Formula  Space group  System  Functional  Remark  top zone-centre optical mode [cm⁻¹]  measured
Ge4WZrO8  P2/m  -  PET-MAD-S 1.6 (machine-learned potential)  without LO-TO splitting  652  -
Gd$_{3}$LaO$_{6}$  Pm  -  GGA-PBE  without LO-TO splitting  536  -
NaCl-type BaS  -  [110] axis strained uniaxially by +1%  PW91  without LO-TO splitting  141  unstrained BaS (Fm-3m): highest zone-centre phonon 150 cm⁻¹ (infrared reflection TO mode)
Fe3Sn  Fm-3m  -  r²SCAN  without LO-TO splitting  254  -
L10 PdPt  -  ε$_{biax}$ = -1% in the (001) plane  MACE-MPA-0 (machine-learned potential)  without LO-TO splitting  191  -
ZrNbSi2  Immm  -  PET-OMat-S (machine-learned potential)  without LO-TO splitting  371  -
MgI2  -  sheet, +0.8% uniaxial strain in its plane, at right angles to a shortest lattice vector  vdW-DF-cx  without LO-TO splitting  302  -
GaIn$_{3}$N$_{3}$As  P3m1  shear strain of +4.5% between the [0001] and [11-20] directions  GFN1-xTB (tight binding)  without LO-TO splitting  449  -